crystal	symmetry	system	method	average volume per atom [A^3/atom]	measured
L12-ordered CoPt3	-	under biaxial strain of +3% in the (001) plane	HSE06	14.9	unstrained CoPt3 (Pm-3m): volume = 14.06 Å³/atom (diffraction)
rhombohedral ZrTe2	#166	-	HSE06+D3(BJ)	28.4	-
tetragonal MgZn2O3	#119	under biaxial strain of +2% in the (001) plane	PET-OMat-S (machine-learned potential)	12.5	-
Hf2ZrS4Te2	P3m1	-	HSE06+D3(BJ)	23.5	-
trigonal Zn6SSe4Te	#156	-	vdW-DF-C09	22.8	-
Cs3Au2Cl2Br3	I4/mmm	-	r2SCAN+D4	36.6	-
monoclinic ordered SnSe0.2Te0.8	#12	-	PBEsol	30.1	-
alpha-CdP2	-	uniaxial strain ∥ [010]: -0.5%	PBEsol+D3	22.1	unstrained CdP2 (Pna21): volume = 23.07 Å³/atom (diffraction)